DFT results

TiF3, sheet by PBEsol (remark: doubtful: two programs disagree under PBEsol) -> vacuum work function 4.66 eV
Hf5GaSn3 (P63/mcm) by PBE -> electronic density of states near the Fermi level (within about 0.4 eV) 0.552 states/eV per atom
copper dialuminide (CuAl2) (I4/mmm, No. 139) by r2SCAN -> cell volume per atom 14.2 Å3/atom; vs observed: CuAl2 (I4/mcm): volume = 14.96 Å³/atom (diffraction)
LiBS2 (R3m) by r2SCAN -> calculated Eg 1.30 eV